Calculated properties

optB88-vdW run on Zr4AuIn3 (space group P4/mmm, #123) finished: N(E) within ~0.2 eV of EF = 0.666 states/eV per atom
HSE06 run on LaTiBiO6 (space group P312, #149), lattice fixed to that of LaZrBiO6 finished: minimum optical phonon frequency ω_min at the Γ point (imaginary modes negative) = 49.90 cm^-1
r2SCAN run on cubic zirconium monocarbide finished: cell length a = 4.713 Å, ρ_calc = 6.550 g/cm3, mean distance to the closest neighbouring atom = 2.357 Å [measured: a = 4.693 Å, density = 6.63 g/cm³ (NaCl type, theoretical density)]
LDA run on 1T-vanadium diselenide, shear strain of +3% between the [1-100] and [11-20] directions finished: net spin moment = 0.0 μB/atom
r2SCAN run on K2CdThTe3S (space group Pm, #6) finished: electron band mass = 0.58 m0
RPA@r²SCAN run on IrCu (space group R-3m, #166) finished: formation energy per atom = 0.1 eV atom⁻¹
SG4 run on V3TaN (space group Pm-3m, #221) finished: cell volume per atom = 12 Å3/atom
PBEsol run on delafossite silver aluminum oxide (space group R-3m, #166), 6 GPa (remark: doubtful: the k-mesh, or the interpolation on it, may be too coarse) finished: coefficient of linear expansion at room temperature averaged over the three principal axes = 5.809 ppm/K, CTE ∥ c at room temperature = 2.040 ppm/K, overall Grueneisen parameter (T = 300 K) = 1.201